1. RbZn(SO4)Cl in P21/c: HSE06 hybrid DFT calculated least direct gap 6.59 eV
2. Bi3GaO6 in Cmc21: HSE06 hybrid DFT calculated least direct gap 4.04 eV, calculated band gap with spin-orbit coupling 3.14 eV, density 8.34 g/cm³, energy above competing phases 64 meV/atom
3. InGeTe in R-3m: HSEsol calculated least direct gap 0.06 eV, density 5.67 g/cm³, energy above competing phases 37 meV/atom
4. Tl3AsSe4 in Pnma: HSE06 hybrid DFT calculated least direct gap 1.63 eV
5. Cu2SiS3 in Cmc21: HSE06 hybrid DFT calculated least direct gap 2.64 eV; vs lab value: Cu2SiS3 (Cc): band gap = 2.56 eV (powder)
6. RbNaTa2O6 in P4/mmm: HSE06 hybrid DFT calculated least direct gap 3.80 eV
7. PbSe in Cmcm: HSE06 hybrid DFT calculated least direct gap 1.26 eV; vs lab value: PbSe (rocksalt, Fm-3m): smallest direct gap = 0.29 eV (300 K, direct)
8. Mg2VWO6 in P1: r2SCAN+U+rVV10 calculated least direct gap 1.09 eV
9. SrCaLaBiO6 in P21: r2SCAN+rVV10 calculated least direct gap 3.21 eV
10. YInN2 in Pnma: HSE06 hybrid DFT calculated least direct gap 1.89 eV, density 6.10 g/cm³, energy above competing phases 144 meV/atom
11. AuAsO4 in C2/c: HSE06 hybrid DFT calculated least direct gap 3.84 eV
12. LaCoN3 in P21/c: HSE06 hybrid DFT calculated least direct gap 0.96 eV